DFT results

In the lab, SrNbNO2 (perovskite) shows an optical gap of 1.8 eV. When SrNbNO<sub>2</sub> (#46) is calculated with HSE06 hybrid DFT, the theoretical band gap E<sub>g</sub> is 2.73 eV. When Co<sub>2</sub>NiGeSi<sub>2</sub> (#123) is calculated with PBEsol+SOC, the theoretical band gap E<sub>g</sub> is 0.00 eV. We ran LAK on NbCd<sub>3</sub> (#221) and found that its theoretical band gap E<sub>g</sub> is 0.00 eV. When Rb<sub>2</sub>SnH<sub>5</sub>F (#107) (+0.75% axial strain in the [100] direction) is calculated with DD-r²SCANH, the theoretical band gap E<sub>g</sub> is 4.48 eV. Measurements on unstrained Al2SiO5 (kyanite, P-1) find a band gap of 9.4 eV (300 K, normal-incidence specular reflectance). When kyanite (Al<sub>2</sub>SiO<sub>5</sub>) (+3% axial strain in the [010] direction) is calculated with evGW0@r²SCAN, the theoretical band gap E<sub>g</sub> is 8.88 eV. We ran DFT-LDA on RuWMoO<sub>8</sub> (#8) ((100) in-plane biaxial strain of -1.5%) and found that its theoretical band gap E<sub>g</sub> is 0.00 eV. When LaAg<sub>2</sub>O<sub>4</sub> (#88) is calculated with SG4, the theoretical band gap E<sub>g</sub> is 0.00 eV. When a sheet of Cu<sub>2</sub>BrI is calculated with GFN1-xTB (tight binding), the theoretical band gap E<sub>g</sub> is 3.59 eV. When Y<sub>4</sub>NiGa<sub>3</sub> (#44) (fixed Y<sub>4</sub>PtGa<sub>3</sub> cell) is calculated with HSE06 hybrid DFT, the theoretical band gap E<sub>g</sub> is 0.00 eV. We ran r2SCAN meta-GGA on La<sub>2</sub>Pd<sub>4</sub>As<sub>3</sub>Sb (#115) and found that its theoretical band gap E<sub>g</sub> is 0.00 eV. We ran HSE06 hybrid DFT on Nb2Ti3V4 (P-3m1) (-1% biaxial strain in the (0001) plane) and found that its theoretical band gap E<sub>g</sub> is 0.00 eV. We ran r2SCAN meta-GGA on TiAgAl<sub>3</sub> (#156) (under an applied pressure of 20 GPa) and found that its theoretical band gap E<sub>g</sub> is 0.00 eV. When BSb (P42/mnm) (+3.6% shear strain between [110] and [001]) is calculated with HSE06 hybrid DFT, the theoretical band gap E<sub>g</sub> is 1.06 eV. We ran r²SCAN+rVV10 on PtGe2O4 (P21/c) and found that its theoretical band gap E<sub>g</sub> is 0.66 eV. When Ba8Te3SeH8 (C2/m) is calculated with N12, the theoretical band gap E<sub>g</sub> is 1.61 eV. When Ni2In-type SrF<sub>2</sub> is calculated with HSE06 hybrid DFT, the theoretical band gap E<sub>g</sub> is 8.14 eV. We ran r2SCAN meta-GGA on FeCo<sub>8</sub> (#139) (+2% axial strain in the [110] direction) and found that its theoretical band gap E<sub>g</sub> is 0.00 eV. We ran PBEsol+DMFT on the manganese iron zirconium germanide MnFeZrGe2 (I-4m2, tetragonal) (under 6 GPa pressure) and found that its theoretical band gap E<sub>g</sub> is 0.00 eV. When C10H8Br2F2Sb2Pt (P-1) (-1% biaxial strain in the (100) plane) is calculated with optB88-vdW, the theoretical band gap E<sub>g</sub> is 0.54 eV. When C<sub>2</sub>H<sub>6</sub>Zn (#14) is calculated with DFT-LDA, the theoretical band gap E<sub>g</sub> is 4.22 eV. When Ag<sub>2</sub>Ta<sub>2</sub>Se<sub>5</sub>S (#8) is calculated with HSE06 hybrid DFT (remark: doubtful), the theoretical band gap E<sub>g</sub> is 0.30 eV. We ran HSE06 hybrid DFT on Zr<sub>2</sub>PdAuGa<sub>2</sub> (#156) (P3m1-type order, 25% pairs of dissimilar atoms) and found that its theoretical band gap E<sub>g</sub> is 0.00 eV. When C2H3N (P21/c) (at 1.5 GPa) is calculated with HSE06+D3(BJ), the theoretical band gap E<sub>g</sub> is 7.97 eV. When BTe<sub>3</sub>O<sub>3</sub>F<sub>15</sub> (#176) is calculated with GW (G0W0@r²SCAN), the theoretical band gap E<sub>g</sub> is 9.08 eV. We ran r²SCAN+D3(BJ) on Cd<sub>2</sub>Al<sub>2</sub>O<sub>4</sub>Se (#164) and found that its theoretical band gap E<sub>g</sub> is 0.00 eV. We ran r2SCAN meta-GGA on HfTa<sub>2</sub>Ge<sub>2</sub> (#127) (-1% axial strain in the [110] direction) and found that its theoretical band gap E<sub>g</sub> is 0.00 eV. When Hf2Ti2Cu3 (P3m1) is calculated with HSE06 hybrid DFT, the theoretical band gap E<sub>g</sub> is 0.00 eV. When SrPdH<sub>6</sub> (#166) (fixed SrNiH<sub>6</sub> cell) is calculated with r2SCAN meta-GGA, the theoretical band gap E<sub>g</sub> is 1.94 eV. Experiment gives CuNbO3 (phase not stated) a band gap of 2.0 eV (approximate). We ran HSE06 hybrid DFT on CuNbO3 (R-3) and found that its theoretical band gap E<sub>g</sub> is 2.29 eV. We ran DD-RSH-CAM on CoSCl (#12) and found that its theoretical band gap E<sub>g</sub> is 3.01 eV. In the lab, ScNi2B2C (I4/mmm) shows a band gap of 0 eV (a metal, no gap). When ScNi2B2C (I4/mmm) is calculated with optB86b-vdW, the theoretical band gap E<sub>g</sub> is 0.00 eV. Experiment gives BaCd2P2 (P-3m1) a band gap of 1.46 eV (powder, photoluminescence). We ran HSE06@PBE on BaCd<sub>2</sub>P<sub>2</sub> (#164) and found that its theoretical band gap E<sub>g</sub> is 1.40 eV.